With r²SCAN, we obtain for RhPtAu2 (P4mm) an average volume per atom of 16.1 Å3/atom.

With r2SCAN+rVV10, we obtain for C20H24N2O6 (P-1) an average volume per atom of 8.7 Å3/atom.

Calculations on La2Fe2Ge2C (#12) with r²SCAN yield an average volume per atom of 19.1 Å3/atom.

With r2SCAN+rVV10, we obtain for Rb2CoFeSe4 (#70) an average volume per atom of 28.3 Å3/atom.

Calculations on C5H9N9O2S (#2) with r2SCAN+rVV10 yield an average volume per atom of 9.6 Å3/atom. In the lab, it shows a volume of 10.03 Å³/atom (150 K, diffraction).

Calculations on Sc4AgAu5 (#123) with r²SCAN yield an average volume per atom of 18.9 Å3/atom.

With r²SCAN, we obtain for Mg2Pt4Si3 (Cmce) an average volume per atom of 15.6 Å3/atom.

With r²SCAN, we obtain for LaNi4Ag (#187) an average volume per atom of 15.4 Å3/atom.

With r²SCAN, we obtain for Ca4PtGa (C2/c) an average volume per atom of 29.7 Å3/atom.

With r²SCAN, we obtain for La3NiAu3 (#44) an average volume per atom of 25.4 Å3/atom.

Calculations on CsK2CeCl8 (#10) with r2SCAN+rVV10 yield an average volume per atom of 29.4 Å3/atom.

Calculations on CsBa2Ni2H11 (#139) with r²SCAN yield an average volume per atom of 13.9 Å3/atom.

With r²SCAN, we obtain for Cu3Al4PaO12 (Im-3) an average volume per atom of 9.2 Å3/atom.

Calculations on WCr3 (#225) with r²SCAN yield an average volume per atom of 13.4 Å3/atom.

With r²SCAN, we obtain for Ba3Au4 (R-3) an average volume per atom of 30.7 Å3/atom.

With r²SCAN, we obtain for CaMnSb3 (#57) an average volume per atom of 25.8 Å3/atom.

Calculations on BaSrIn2Cl6 (R3) with r2SCAN+rVV10 yield an average volume per atom of 31.0 Å3/atom.

With r²SCAN, we obtain for SrZrZn4 (#191) an average volume per atom of 20.8 Å3/atom.

With r2SCAN+rVV10, we obtain for TlCeFeS3 (Cmcm) an average volume per atom of 25.1 Å3/atom.

With r²SCAN, we obtain for HgPu(PO4)2 (#12) an average volume per atom of 15.7 Å3/atom.

Calculations on Ag2NiMnO4 (#10) with r2SCAN+U yield an average volume per atom of 11.8 Å3/atom.

Calculations on Ca2Pt7AlP3 (I-4m2) with r²SCAN yield an average volume per atom of 16.7 Å3/atom.

With r²SCAN, we obtain for LaAg10Zn2 (#69) an average volume per atom of 18.5 Å3/atom.

With r2SCAN+rVV10, we obtain for C18H20Cd2N10O12 (P-1) an average volume per atom of 9.4 Å3/atom.

With r²SCAN, we obtain for Mg8Sn3Si (Pm-3m) an average volume per atom of 24.6 Å3/atom.

With r²SCAN, we obtain for Y3Ir2PdIn2Sn (#38) an average volume per atom of 21.3 Å3/atom.

Calculations on CaMgIn6 (#187) with r²SCAN yield an average volume per atom of 25.2 Å3/atom.

Calculations on Cs3Ag2ZnF9 (#123) with r²SCAN yield an average volume per atom of 16.6 Å3/atom.

With r2SCAN+U, we obtain for HgMnO3 (P-1) an average volume per atom of 12.0 Å3/atom.

With r²SCAN, we obtain for Zr2NiAl8 (#123) an average volume per atom of 16.4 Å3/atom.

Calculations on CaAu3Ga2 (#12) with r²SCAN yield an average volume per atom of 19.8 Å3/atom.

With r2SCAN+rVV10, we obtain for NaGeAs3 (P21/m) an average volume per atom of 24.1 Å3/atom.